Calculated properties

Within GGA-PBE, Cu4Mn4Nd3 (#63) is found to have a cell length a of 11.19 Å, a unit-cell parameter b of 7.441 Å and a lattice constant c of 10.11 Å.
Within r²SCAN, CdNiSn8 (#21) is found to have a density of states within about 0.2 eV of the Fermi energy of 0.446 states/eV per atom.
ordered Ge0.5Si0.5C (#187) (+1.5% biaxial strain in the (0001) plane) was studied in PBE+D3(BJ), where its V/N equals 14.9 Å³/atom.
In the lab, unstrained AlAs (phase not stated) shows an electronic permittivity of 8.16 (printed as refractive index squared). wurtzite AlAs (#186) (+3% shear strain between [0001] and [11-20]) was studied in DFT-LDA, where its lowest Γ-point phonon frequency excluding acoustic modes (imaginary reported as negative) equals 67.70 cm⁻¹ and its average high-frequency dielectric constant equals 9.504.
Heusler InMgNi2 (-0.75% biaxial strain in the (001) plane) was studied in optB88-vdW, where its total DOS at the Fermi energy equals 0.587 states/eV per atom, its average electron speed at the Fermi level equals 6.003 10⁵ m/s, its E_strain equals 0.450 meV atom⁻¹ and its ⟨σ∥⟩ (tension positive) equals -0.650 GPa.
Within DFT-LDA, ordered Mg0.4Hg0.6Te (#44) (+0.75% shear strain between [100] and [010]) is found to have a hole conductivity effective mass (directional harmonic mean) of 0.086 m0.
When CrN (Fm-3m) is measured, the Young's modulus is 400 GPa (298 K). When CrN (Fm-3m) is measured, the C11 is 540 GPa (film, X-ray diffraction strain analysis of a polycrystalline coating). rock salt CrN was studied in GGA-PBEsol (remark: not the ground state), where its density of states within about 0.2 eV of the Fermi energy equals 1.159 states/eV per atom, its average electron speed at the Fermi level equals 2.516 10⁵ m/s, its electron spin polarization in an energy window around EF equals 55.36 %, its Hill shear modulus equals 99.92 GPa, its modulus of elasticity (Hill average) equals 260.4 GPa and its elastic modulus C11 equals 455.8 GPa.
Within GGA-PBE, ordered Mg2Si0.5Ge0.5 (#123) (+3% uniaxial strain along [100]) is found to have a lowest Γ-point phonon frequency excluding acoustic modes (imaginary reported as negative) of 127.7 cm⁻¹.